Calculations on LiInTe<sub>2</sub> in P-3m1 with r2SCAN+rVV10 yield an atomic volume of 27 Å^3/atom.
Calculations on MgZn<sub>4</sub>Se<sub>5</sub> in I-4m2 (-4.5% biaxial strain in the (001) plane) with DFT-LDA yield an atomic volume of 22 Å^3/atom.
Calculations on MgZr<sub>2</sub>Ge in P4/mmm with r²SCAN yield an atomic volume of 20 Å^3/atom.
With HSE, we obtain for In<sub>2</sub>AlAsSb<sub>2</sub> in P3m1 (+2% biaxial strain in the (0001) plane) an atomic volume of 32 Å^3/atom.
Calculations on Cr<sub>3</sub>N in P6<sub>3</sub>22 (-3% biaxial strain in the (0001) plane) with HSE yield an atomic volume of 9 Å^3/atom.
Calculations on Fr<sub>2</sub>Mn<sub>2</sub>BrCl<sub>5</sub> in Amm2 (+2.4% uniaxial strain along [100]) with GGA-PBEsol (remark: not the ground state) yield an atomic volume of 30 Å^3/atom.
Calculations on LaF<sub>2</sub>I in R-3m with r2SCAN+D3(BJ) yield an atomic volume of 22 Å^3/atom.
With PET-MAD-S 1.6 (machine-learned potential), we obtain for Sr<sub>2</sub>PtSe in P4/mmm an atomic volume of 30 Å^3/atom.
Calculations on Ni2Ag3 in R-3m with PET-OMat-S (machine-learned potential) yield an atomic volume of 15 Å^3/atom.
With SCAN, we obtain for Ta<sub>5</sub>Ru<sub>3</sub> in Cmmm an atomic volume of 16 Å^3/atom.
With GGA-PBEsol, we obtain for Ag<sub>3</sub>In<sub>3</sub>Te<sub>5</sub>Se in Cm an atomic volume of 25 Å^3/atom.
With GGA-PBEsol, we obtain for CsGaS<sub>2</sub>-mC16 an atomic volume of 30 Å^3/atom. As measured, it has a volume of 30.83 Å³/atom (diffraction).
Calculations on MgHfZn in P4/nmm with MACE-MPA-0 (machine-learned potential) (remark: doubtful: it relaxed to a cell whose proportions differ from the given one's by over 8%) yield an atomic volume of 19 Å^3/atom.
Calculations on LaPdAl in P-6m2 with r²SCAN yield an atomic volume of 24 Å^3/atom.
With BEEF-vdW, we obtain for LuTaO<sub>4</sub> in P2/c an atomic volume of 13 Å^3/atom. Experimentally, LuTaO4 (P2/c) has a volume of 11.92 Å³/atom (diffraction).
Calculations on L12 TiCo<sub>3</sub> in Pm-3m (-1.2% biaxial strain in the (110) plane) with PET-OMat-S (machine-learned potential) yield an atomic volume of 11 Å^3/atom. Experimentally, unstrained TiCo3 (Pm-3m) has a volume of 11.38 Å³/atom (diffraction).
Calculations on CsBiSeTe in R3m with mBEEF yield an atomic volume of 38 Å^3/atom.
With GGA-PBEsol, we obtain for Cs<sub>2</sub>LiInCl<sub>6</sub> in P-3m1 (+1.5% uniaxial strain along [1-100]) an atomic volume of 28 Å^3/atom. Experimentally, unstrained Cs2LiInCl6 (R-3m) has a volume of 28.02 Å³/atom (diffraction).
Calculations on Ti3Mo2Pt in P4/mmm (at 4 GPa) with TM yield an atomic volume of 15 Å^3/atom.
Calculations on Ba2Y2O5 in C2/m with r²SCAN yield an atomic volume of 17 Å^3/atom.
Calculations on Sc2AsTe in R-3m with GGA-PBEsol yield an atomic volume of 22 Å^3/atom.
Calculations on Ca3Ag2Cu in Cmmm with DFT-LDA yield an atomic volume of 22 Å^3/atom.
With r²SCAN, we obtain for CrMn2Ni in P4/mmm (+1.5% uniaxial strain along [100]) (remark: doubtful) an atomic volume of 13 Å^3/atom.
Calculations on La<sub>2</sub>YCu<sub>3</sub>O<sub>6</sub> in C2/m with GGA-PBEsol yield an atomic volume of 17 Å^3/atom.